{"compound": "rhombohedral Au6GaAlF12", "space_group": "R-3m, No. 166", "system": "pressurized to 20 GPa", "method": "PBEsol", "lattice constant a [Å]": 6.022, "lattice constant c [Å]": 22.71, "density [g/cm³]": 10.52, "mean distance to the nearest neighbour [Å]": 1.961, "shortest distance from Ga to its first shell of neighbours [Å]": 1.849, "longest distance from Ga to its first shell of neighbours [Å]": 1.849}
{"compound": "orthorhombic SnSi4Ge5", "space_group": "Imm2, No. 44", "system": "ε_biax = -2% in the (001) plane", "method": "r2SCAN", "lattice constant a [Å]": 3.915, "lattice constant b [Å]": 19.59, "lattice constant c [Å]": 5.736, "density [g/cm³]": 4.486, "mean distance to the nearest neighbour [Å]": 2.397, "shortest distance from Si to its first shell of neighbours [Å]": 2.370}
{"compound": "trigonal CoPdCu", "space_group": "P-3m1, No. 164", "system": "ε_biax = -1.5% in the (0001) plane", "method": "PBEsol", "lattice constant a [Å]": 2.572, "lattice constant c [Å]": 12.68, "density [g/cm³]": 10.47, "mean distance to the nearest neighbour [Å]": 2.537, "shortest distance from Cu to its first shell of neighbours [Å]": 2.502, "longest distance from Cu to its first shell of neighbours [Å]": 2.644}
{"compound": "tetragonal Pb2CdSeTe2", "space_group": "I4mm, No. 107", "system": "ε_biax = +3% in the (001) plane", "method": "r2SCAN", "lattice constant a [Å]": 4.589, "lattice constant c [Å]": 18.49, "density [g/cm³]": 7.343, "mean distance to the nearest neighbour [Å]": 2.962, "shortest distance from Cd to its first shell of neighbours [Å]": 2.774, "longest distance from Cd to its first shell of neighbours [Å]": 3.248}
{"compound": "tetragonal Sc3InAl2N6", "space_group": "P4mm, No. 99", "system": "ε_biax = +1.6% in the (001) plane", "method": "PBE", "lattice constant a [Å]": 3.204, "lattice constant c [Å]": 13.01, "density [g/cm³]": 4.821, "mean distance to the nearest neighbour [Å]": 2.071, "shortest distance from N to its first shell of neighbours [Å]": 2.020, "longest distance from N to its first shell of neighbours [Å]": 2.428}
{"compound": "Si5Ge2Sn3", "space_group": "Cm", "system": "+1% biaxial strain in the (001) plane", "method": "PBEsol", "lattice constant a [Å]": 21.62, "lattice constant b [Å]": 4.119, "lattice constant c [Å]": 5.712, "density [g/cm³]": 4.348, "mean distance to the nearest neighbour [Å]": 2.458, "shortest distance from Sn to its first shell of neighbours [Å]": 2.567}
{"compound": "Ta3VO10", "space_group": "Pmm2", "method": "PBE", "lattice constant a [Å]": 3.784, "lattice constant b [Å]": 7.409, "lattice constant c [Å]": 6.192, "density [g/cm³]": 7.210, "mean distance to the nearest neighbour [Å]": 1.890}
{"compound": "orthorhombic SbBN2", "space_group": "Pmmn, No. 59", "method": "rev-vdW-DF2", "lattice constant a [Å]": 2.715, "lattice constant b [Å]": 4.743, "lattice constant c [Å]": 7.244, "density [g/cm³]": 5.716, "mean distance to the nearest neighbour [Å]": 1.638}
{"compound": "cubic lanthanum aluminate", "system": "pressurized to 6 GPa", "method": "LDA", "lattice constant a [Å]": 3.713, "density [g/cm³]": 6.939, "mean distance to the nearest neighbour [Å]": 2.010, "shortest distance from La to its first shell of neighbours [Å]": 2.625, "longest distance from La to its first shell of neighbours [Å]": 2.625, "change in volume [%]": -2.512, "observed": "LaAlO3 (cubic, Pm-3m) at ambient pressure: a = 3.792 Å (cubic cell); LaAlO3 (rhombohedral perovskite, R-3c) at ambient pressure: density = 6.51 g/cm³"}
{"compound": "trigonal Mn3Al2Ge4O14", "space_group": "P321, No. 150", "method": "PBE+U", "lattice constant a [Å]": 7.966, "lattice constant c [Å]": 4.841}
{"compound": "chalcopyrite-type zinc tin antimonide", "system": "[001] axis strained uniaxially by -0.8%", "method": "PBEsol", "lattice constant a [Å]": 6.295, "lattice constant c [Å]": 12.52, "density [g/cm³]": 5.724, "mean distance to the nearest neighbour [Å]": 2.674, "shortest distance from Zn to its first shell of neighbours [Å]": 2.624, "longest distance from Zn to its first shell of neighbours [Å]": 2.624, "observed": "unstrained ZnSnSb2 (chalcopyrite, I-42d): a = 6.28, c = 12.56 Å, density = 5.752 g/cm³ (X-ray)"}
{"compound": "monoclinic PdSeS", "space_group": "P2_1/c, No. 14", "system": "ε_biax = -0.5% in the (001) plane", "method": "rev-vdW-DF2", "lattice constant a [Å]": 5.726, "lattice constant b [Å]": 7.359, "lattice constant c [Å]": 5.700, "density [g/cm³]": 6.014, "mean distance to the nearest neighbour [Å]": 2.299, "shortest distance from Pd to its first shell of neighbours [Å]": 2.373}
{"compound": "tetragonal BaSrZr2O6", "space_group": "P4/mmm, No. 123", "system": "ε_biax = +2.4% in the (001) plane", "method": "PBEsol", "lattice constant a [Å]": 6.028, "lattice constant c [Å]": 4.117, "density [g/cm³]": 5.588, "mean distance to the nearest neighbour [Å]": 2.269, "shortest distance from Zr to its first shell of neighbours [Å]": 2.058, "longest distance from Zr to its first shell of neighbours [Å]": 2.131}
{"compound": "trigonal NiCu7In4", "space_group": "P-3m1, No. 164", "system": "pressurized to 8 GPa", "method": "r2SCAN", "lattice constant a [Å]": 4.239, "lattice constant c [Å]": 10.63, "density [g/cm³]": 9.669, "mean distance to the nearest neighbour [Å]": 2.579, "shortest distance from Cu to its first shell of neighbours [Å]": 2.551, "longest distance from Cu to its first shell of neighbours [Å]": 3.029}
{"compound": "monoclinic Pt8GeSi7", "space_group": "Pm, No. 6", "system": "ε_biax = -2.25% in the (010) plane", "method": "r2SCAN", "lattice constant a [Å]": 5.521, "lattice constant b [Å]": 3.709, "lattice constant c [Å]": 11.71, "density [g/cm³]": 12.67, "mean distance to the nearest neighbour [Å]": 2.409, "shortest distance from Pt to its first shell of neighbours [Å]": 2.386}
{"compound": "tetragonal NbRu", "space_group": "P4/mmm, No. 123", "system": "[110] axis strained uniaxially by -0.5%", "method": "PBEsol", "lattice constant a [Å]": 3.026, "lattice constant c [Å]": 3.371, "density [g/cm³]": 10.44, "mean distance to the nearest neighbour [Å]": 2.717, "shortest distance from Ru to its first shell of neighbours [Å]": 2.717, "longest distance from Ru to its first shell of neighbours [Å]": 3.371, "observed": "unstrained NbRu (β' martensite, tetragonal, P4/mmm): a = 3.106 Å (intermediate-temperature phase)"}
{"compound": "cubic rubidium aluminate", "space_group": "Fd-3m, No. 227", "method": "PBE", "lattice constant a [Å]": 8.115, "density [g/cm³]": 3.591, "mean distance to the nearest neighbour [Å]": 2.159, "shortest distance from Al to its first shell of neighbours [Å]": 1.757, "longest distance from Al to its first shell of neighbours [Å]": 1.757, "observed": "a = 7.91 Å (diffraction)"}
{"compound": "rhombohedral Hf3Zr2C2N3", "space_group": "R3m, No. 160", "system": "ε_biax = +1.6% in the (0001) plane", "method": "PBE", "lattice constant a [Å]": 3.312, "lattice constant c [Å]": 39.51, "density [g/cm³]": 10.40, "mean distance to the nearest neighbour [Å]": 2.300, "shortest distance from N to its first shell of neighbours [Å]": 2.270, "longest distance from N to its first shell of neighbours [Å]": 2.389}
{"compound": "orthorhombic SnWO5", "space_group": "Pmn2_1, No. 31", "system": "[100] axis strained uniaxially by -1.5%", "method": "PBE", "lattice constant a [Å]": 3.759, "lattice constant b [Å]": 3.896, "lattice constant c [Å]": 13.79, "density [g/cm³]": 6.290, "mean distance to the nearest neighbour [Å]": 1.897, "shortest distance from Sn to its first shell of neighbours [Å]": 1.958}
{"compound": "trigonal SnPt2Se6", "space_group": "P-3m1, No. 164", "system": "ε_biax = +1% in the (0001) plane", "method": "r2SCAN+D3(BJ)", "lattice constant a [Å]": 3.795, "lattice constant c [Å]": 16.47, "density [g/cm³]": 7.946, "mean distance to the nearest neighbour [Å]": 2.587, "shortest distance from Se to its first shell of neighbours [Å]": 2.524, "longest distance from Se to its first shell of neighbours [Å]": 2.706}
{"compound": "Mg2SiGeN4", "space_group": "Pc", "system": "-0.75% biaxial strain in the (010) plane", "method": "PBEsol", "lattice constant a [Å]": 5.050, "lattice constant b [Å]": 5.419, "lattice constant c [Å]": 8.217, "density [g/cm³]": 3.836, "mean distance to the nearest neighbour [Å]": 1.838, "shortest distance from Mg to its first shell of neighbours [Å]": 2.048}
{"compound": "stannite-type Cu2HgSiTe4", "method": "r2SCAN", "lattice constant a [Å]": 6.152, "lattice constant c [Å]": 11.84, "density [g/cm³]": 6.416, "mean distance to the nearest neighbour [Å]": 2.596, "observed": "a = 6.092, c = 11.831 Å (tetragonal), density = 6.5416 g/cm³ (tetragonal, calculated from X-ray cell)"}
{"compound": "PtNiSi2", "space_group": "Pmc21", "method": "PBE", "lattice constant a [Å]": 3.472, "lattice constant b [Å]": 5.862, "lattice constant c [Å]": 5.410, "density [g/cm³]": 9.349, "mean distance to the nearest neighbour [Å]": 2.339, "shortest distance from Si to its first shell of neighbours [Å]": 2.318}
{"compound": "BaFe2Mn2O8", "space_group": "R-3", "method": "PBE+U", "lattice constant a [Å]": 4.934, "lattice constant c [Å]": 26.43}